formula & symmetry & system & functional & computed minimum direct band gap [eV] & experiment \\
\hline
hexagonal LiBeAs & P63/mmc & - & HSE06@PBE & 2.518 & - \\
trigonal Sb2O3 & P-3m1 & - & LDA & 0.793 & Sb2O3 (orthorhombic, Pccn): optical gap 3.3 eV \\
orthorhombic HfZr2TiO8 & Cmm2 & - & PBEsol & 2.632 & - \\
cubic CaFCl & F-43m & - & GLLB-SC & 11.08 & - \\
Na6Cl5Br & Cmmm & -0.5% biaxial strain in the (010) plane & PBE0@PBE & 6.840 & - \\
InScNAs & P3m1 & - & PBE & 0.195 & - \\
HfO2 & P42/mnm & on the lattice of RuO2 & MS2 & 4.740 & unstrained HfO2 (monoclinic, P21/c): smallest direct gap 5.61 eV (powder, 300 K, diffuse reflectance) \\
MgZnO2 & Pmc21 & on the lattice of CdZnO2 & HSEsol & 3.064 & MgZnO2 (alloy, P63mc): band gap 4.5 eV (film) \\
rhombohedral NaAgTa2O6 & R3 & at 2 gigapascals & r²SCAN & 2.333 & - \\
cubic TlI & Fm-3m & - & PBEsol0 & 2.977 & TlI (Cmcm): band gap 2.87 eV (single crystal, 2 K, polarised reflectance) \\
high quartz (SiO2) & - & at 4 gigapascals & PBE0@PBE & 8.562 & SiO2 (P42/mnm) at ambient pressure: optical gap 8.75 eV (single crystal, 290 K, optical absorption threshold) \\
2H-WSe2 & - & - & optB88-vdW & 1.444 & smallest direct gap 1.62 eV (spectroscopic ellipsometry) \\